vdW-DF-cx predicts that Ta2Au (space group Fmmm) has an atomic volume of 17.3 Å³/atom.

HSE06 hybrid DFT gives CsNpCuS3 (space group Cmcm) a net spin moment of 0.50 μB/atom.

r²SCAN+rVV10 predicts that BaCoC2O6 (space group R-3m) (ferromagnetic (0001) planes stacked antiferromagnetically) has a density of states N(E) averaged over approximately E_F ± 0.4 eV of 0.268 states/eV per atom and a max. atomic spin moment m_s of 2.641 μ_B.

PBEsol+SOC gives CeCoAs2 (space group P4/nmm) a max. atomic spin moment m_s of 0.574 μ_B and a maximum absolute m_orb over all atomic sites of 0.047 μ_B.

r2SCAN meta-GGA gives Sn7S6Te (space group R-3m) a ρ of 5.348 g/cm3, an average distance from each atom to its closest neighbor of 2.929 Å, an a-axis lattice constant of 4.170 Å, a c lattice constant of 71.21 Å and a ⟨d⟩ from the Sn site to its 6 NNs of 2.946 Å.

HSE06 hybrid DFT predicts that Fe2Co7Pt3 (space group Cm) (-2% isotropic strain within the (001) plane) has a computed band gap E_g of 0.00 eV.

HSE06 hybrid DFT predicts that InGa3AsSb3 (space group Amm2) (on the lattice of InAl3AsSb3) has a computed band gap E_g of 0.44 eV.

GGA-PBEsol gives PbSi7C2 (space group Imm2) an E_form of 0.28 eV per atom.

MACE-MPA-0 (machine-learned potential) gives Al7P5As2 (space group R3m) an E_form of -0.58 eV per atom.

B3LYP gives C4H5NO4S (space group P-1) (+3% isotropic strain within the (001) plane) a computed direct gap E_g,dir of 5.377 eV.

r2SCAN meta-GGA gives Co6CuAg (space group Pmm2) (at 5 gigapascals) an a-axis lattice constant of 4.085 Å, a cell length b of 5.129 Å, a c lattice constant of 4.367 Å, a ρ of 9.528 g/cm3, an average distance from each atom to its closest neighbor of 2.439 Å and a distance from cobalt to the closest atom in its first coordination shell of 2.381 Å.

HSE06 hybrid DFT gives NiTa2O6 (space group Cmmm) (remark: not the ground state) a computed band gap E_g of 2.98 eV.

HSE06 hybrid DFT predicts that Ba2SrTa2O8 (space group R-3m) (cell parameters taken from Ba2SrV2O8) has a computed direct gap E_g,dir of 6.215 eV and a hole conductivity effective mass (directional harmonic mean) of 2.330 m₀.

MACE-MPA-0 (machine-learned potential) gives PtAgNi2Al4 (space group Amm2) an isotropic shear modulus μ (Hill approximation) of 43.03 GPa, a Young's modulus (Voigt–Reuss–Hill average) of 117.5 GPa, an isotropic Poisson ratio (VRH) of 0.366, a v_L (polycrystal) of 5.052 km/s, a polycrystalline transverse sound velocity of 2.323 km/s and a Debye temperature (elastic) of 325.3 K.

PET-OMAD-S (machine-learned potential) gives Sr4Ir4Ga2SnGe (space group I4mm) a bulk modulus of 51 GPa.

LAK predicts that Nb3VPt8 (space group Immm) has a density of states N(E) averaged over approximately E_F ± 0.4 eV of 0.452 states/eV per atom.

GGA-PBEsol gives Ba4PtNi (space group C2/m) an E_form of -0.27 eV per atom.

GGA-PBEsol predicts that TiO2 (space group P63/mmc) has an atomic volume of 24.2 Å³/atom. Experimentally, TiO2 (P42/mnm) has a volume of 10.41 Å³/atom (diffraction).

GGA-PBEsol predicts that Zr2Ni4ZnAl (space group P-3m1) has a computed band gap E_g of 0.00 eV.

GGA-PBEsol gives Mg2Al2O5 (space group P63/mmc) a computed band gap E_g of 3.54 eV.

HSE06 hybrid DFT predicts that NbW5Mo (space group Fmm2) has a density of states N(E) averaged over approximately E_F ± 0.2 eV of 0.322 states/eV per atom.

HSE06+D3(BJ) predicts that FeNiSe (space group P-3m1) has a computed band gap E_g of 0.00 eV.

GGA-PBEsol predicts that VAg8 (space group I4/mmm) has an atomic volume of 16.6 Å³/atom.

r2SCAN meta-GGA predicts that Li3YAs2 (space group P-3m1) (cell parameters taken from Li3AcAs2) has an electron effective mass m* of 0.42 m₀.

rVV10 gives C20H16Br4FeS8Se8 (space group P-1) (uniaxial strain ε = +1% along [010]) an atomic volume of 15.7 Å³/atom.

GGA-PBEsol gives Rh3NiGa2 (space group P-3m1) an E_form of -0.49 eV per atom.

HSE06+D3 predicts that C4H6N2S4 (space group P-1) (at 1 gigapascals) has an a-axis lattice constant of 5.950 Å, a cell length b of 8.143 Å, a c lattice constant of 9.190 Å, a ρ of 1.758 g/cm3, an average distance from each atom to its closest neighbor of 1.267 Å and an average distance from the S site to the atoms in its nearest-neighbour shell of 1.681 Å.

N12-SX gives C14H24N2NiO15P4 (space group C2/c) a computed band gap E_g of 4.05 eV.

MACE-MPA-0+D3(BJ) (machine-learned potential) predicts that Hg3GeO4 (space group P1) (+1.5% biaxial strain in the (100) plane) has an E_strained − E_unstrained of 1.730 meV per atom and an average in-plane stress (tensile positive) of 1.038 GPa.

PET-OMat-S (machine-learned potential) gives LiAuZn2Ge (space group I4mm) (remark: without LO-TO splitting) a highest phonon wavenumber at q = 0 (without LO–TO splitting) of 217 1/cm.

PET-OMAD-S (machine-learned potential) predicts that Sn2Si2CGe3 (space group Cmm2) ([001], [010] shear strain component = +3%) has an E_strained − E_unstrained of 2.636 meV per atom and a shear stress τ of 1.404 GPa.

DD-r²SCANH predicts that C7H4BrNS (space group P21) has a computed band gap E_g of 4.77 eV.